Q: What does HSE06@PBE give for Li2HfWO6 (#5) (+1.6% strain along [001], no Poisson relaxation)?
A: The theoretical bandgap is 5.31 eV.

Q: What does GW (G₀W₀@PBE) give for wurtzite AlP (#186)?
A: The theoretical bandgap is 2.76 eV.
In experiments on AlP (F-43m), the band gap is 2.45 eV (300 K, indirect absorption edge).

Q: What does DFT (LDA) give for Cd3SeTe2 (#156) (P3m1-ordered, unlike-pair fraction 33%)?
A: The theoretical bandgap is 0.26 eV.

Task: estimate the DFT (PBE) result for Nb3CO2 (#164) (keeping the Nb3CN2 lattice).
Answer: theoretical bandgap 0.00 eV

Q: What does DFT (LDA) give for AgO (P42/mmc) (+1.6% biaxial strain in the (001) plane)?
A: The theoretical bandgap is 0.00 eV.
As measured, unstrained AgO (P21/c) has a band gap of 1.0 eV (lower end of a quoted experimental range).

Task: estimate the RPBE result for ScAlN2 (#141).
Answer: theoretical bandgap 1.00 eV

Q: What does DFT (r2SCAN) give for CuInO2 (#160)?
A: The theoretical bandgap is 0.00 eV.

Q: What does DFT (PBEsol) give for GaIn2Sb3 (#9)?
A: The theoretical bandgap is 0.00 eV.

Task: estimate the hybrid DFT (HSE06) result for NaSnP (#186) ((10-10) plane strained biaxially by +2%).
Answer: theoretical bandgap 1.03 eV
Measurements on unstrained NaSnP (P63mc) find an optical gap of 0.95 eV (from a Tauc plot for an indirect gap, at an unstated temperature, by diffuse reflectance).

Q: What does rSCAN give for diaspore (HAlO2) (Pnma)?
A: The theoretical bandgap is 6.73 eV.

Q: What does SCAN give for PbS2 (#140) ((100) plane strained biaxially by -0.5%)?
A: The theoretical bandgap is 0.19 eV.

Q: What does hybrid DFT (HSE06) give for ScAlSiO (R-3m)?
A: The theoretical bandgap is 0.00 eV.